Calculations on BiHf7Si7O27(BO3)(O2) (space group Pm) with r²SCAN+rVV10 yield a cell volume per atom of 11 Å3/atom.
Calculations on potassium hafnium niobium nitride (KHf4Nb2N9) (space group C2) with r²SCAN yield a cell volume per atom of 16 Å3/atom.
Calculations on IrPd21Ge8Te6 (space group Cm) with r²SCAN yield a cell volume per atom of 18 Å3/atom.
With r²SCAN+rVV10, we obtain for Zr14NbAg2Hg2Sn (space group P42/m) a cell volume per atom of 21 Å3/atom.
With r²SCAN, we obtain for Co2GaN3 (space group Imm2) a cell volume per atom of 10 Å3/atom.
With r²SCAN, we obtain for Sc2Te (space group Pnma) a cell volume per atom of 24 Å3/atom.
With r²SCAN, we obtain for strontium hafnium nitride (SrHf7N8) (space group Fm-3m) a cell volume per atom of 12 Å3/atom.
With r²SCAN, we obtain for Ta3AsS6 (space group P6322) a cell volume per atom of 19 Å3/atom.
With r²SCAN+rVV10, we obtain for Ni12GaTe20Cl3 (space group P-3m1) a cell volume per atom of 24 Å3/atom.
With r²SCAN+U, we obtain for MgVSi2O6 (space group C2/c) a cell volume per atom of 10 Å3/atom.
Calculations on Cs2Hf15Al3Bi6 intermetallic (space group P-3m1) with r²SCAN+rVV10 yield a cell volume per atom of 26 Å3/atom.
Calculations on V5Mn2Ru intermetallic (space group P4/mmm) with r²SCAN yield a cell volume per atom of 13 Å3/atom.
Calculations on chromium tin fluoride (Cr2SnF8) (space group P-1) with r²SCAN yield a cell volume per atom of 14 Å3/atom.
Calculations on Zn2Be5O7 (space group C2) with r²SCAN yield a cell volume per atom of 8 Å3/atom.
With r²SCAN, we obtain for Ga5Al3SiO14 (space group R3) a cell volume per atom of 10 Å3/atom.
Calculations on TiMnCo intermetallic (space group Cmcm) with r²SCAN yield a cell volume per atom of 14 Å3/atom.
With PBEsol, we obtain for lanthanum copper telluride (La4Cu2Te3) (space group C2/m) a cell volume per atom of 28 Å3/atom.
With r²SCAN, we obtain for NaSbO3 (space group Fd-3m) a cell volume per atom of 14 Å3/atom. In experiments on NaSbO3 (Fd-3m), the volume is 13.27 Å³/atom (diffraction).
With r²SCAN, we obtain for nickel zirconium telluride (NiZr2Te4) (space group P-3m1) (no spin) a cell volume per atom of 30 Å3/atom.
Calculations on InAl(BO3)2 (space group R-3) with HSE06 yield a cell volume per atom of 9 Å3/atom.
With r²SCAN, we obtain for Sc2Co3Ga (space group R-3m) a cell volume per atom of 15 Å3/atom.
Calculations on Al5C3N (space group P63mc) with r²SCAN yield a cell volume per atom of 11 Å3/atom. Measurements on Al5C3N (P63mc) find a volume of 11.22 Å³/atom (diffraction).
With r²SCAN, we obtain for PrPt5 intermetallic (space group P6/mmm) a cell volume per atom of 19 Å3/atom. When it is measured, the volume is 18.10 Å³/atom (diffraction).
With r²SCAN, we obtain for Pd3Cu intermetallic (space group Cmmm) a cell volume per atom of 14 Å3/atom.